Simulation summary

When Sr2AuAs [R-3m] is calculated with r2SCAN, the unit-cell edge length a is 4.631 Å, the unit cell dimension c is 21.02 Å, the density ρ is 5.706 g/cc and the nearest-neighbor distance averaged over all atoms is 3.147 Å. We ran LDA on tetragonal NbAs [I4_1md, tetragonal] (+2% biaxial strain parallel to (110)) (remark: without LO-TO splitting) and found that its ω_max(Γ) is 278 1/cm. In experiments on unstrained NbAs (body-centred tetragonal, non-centrosymmetric (C4v), I41md), the highest zone-centre phonon is 275 cm⁻¹ (single crystal, 300 K, Raman spectroscopy).